Simulation summary

Task: estimate the r²SCAN result for C54 NbSi₂.
Answer: net moment 0.00 μB/atom

Q: What does r²SCAN give for CaBe2Ge2 [P4/nmm]?
A: The bulk modulus is 79 GPa.

Q: What does r²SCAN give for the (111) surface of Cs4VSe4 [P-421c]?
A: The surface energy is 0.19 J/m2.

Q: What does r²SCAN give for R-Nb2O5 [C2/m]?
A: The lattice thermal conductivity along a at 300 K by the Boltzmann equation in r2SCAN is 7.01 W/(m K), the lattice thermal conductivity along b at 300 K by the Boltzmann equation in r2SCAN is 10.66 W/(m K), the lattice thermal conductivity along c at 300 K by the Boltzmann equation in r2SCAN is 10.44 W/(m K), the free path beyond which half of the heat is carried at 300 K by the Boltzmann equation in r2SCAN is 22.5 nm, the mean lattice thermal conductivity with one isotope of each element at 300 K by the Boltzmann equation in r2SCAN is 9.38 W/(m K) and the share of the heat-carrying phonons' scattering that is by four-phonon collisions at 300 K by the Boltzmann equation in r2SCAN is 9.0 %.
As measured, Nb2O5 (amorphous) has a thermal conductivity of 1.1 W/(m K) (film, 298 K, after heating to 500 C, picosecond thermoreflectance).

Q: What does r²SCAN give for Ca₂Nb₂O₇ [Cc, #9]?
A: The net moment is 0.00 μB/atom.

Q: What does r²SCAN give for Hf(CN₂)₂ [Pn3̄m, #224]?
A: The density-of-states mass of the electrons is 1.63 mₑ, the density-of-states mass of the holes is 7.71 mₑ, the electrons' least distance to the next band, among the states near their edge is 0.00 eV, the electron mass in the lightest direction is 0.66 mₑ, the electron mass in the heaviest direction is 0.66 mₑ and the distance from the electrons' edge to the other spin's is 0.00 eV.

Task: estimate the r²SCAN result for GdAsO [Imm2, #44].
Answer: energy of formation -2.48 eV/atom

Q: What does r²SCAN give for Ca₂Pt₆B [Fm3̄m, #225]?
A: The phonon-limited resistivity at 300 K along the best direction in r2SCAN is 14.94 μΩ cm, the ratio of the highest to the lowest resistivity by direction in r2SCAN is 1.00, the phonon-limited resistivity at 77 K by Ziman's formula in r2SCAN is 2.90 μΩ cm, the rise of the phonon-limited resistivity with temperature at 300 K in r2SCAN is 0.357 % per K, the Drude lifetime of the electrons at 300 K in r2SCAN is 19.2 fs and the plasma energy in r2SCAN is 4.13 eV.

Q: What does r2SCAN, harmonic give for CsBaP [Pnma, #62] (element: Ba)?
A: The root-mean-square displacement of Ba along one axis at 298 K by r2SCAN is 0.130 Å.

Q: What does r2SCAN+D4 give for GeS [Cmcm]?
A: The volume is 24.6 Å³/atom.
Experiment gives GeS (Pnma) a volume of 20.54 Å³/atom (diffraction).

Task: estimate the HSE06+D3 result for CuSbTe₂ [Pnma, #62].
Answer: energy of formation -0.09 eV/atom

Task: estimate the r2SCAN+U result for Ni(NO3)2 [P21/c].
Answer: net moment 0.00 μB/atom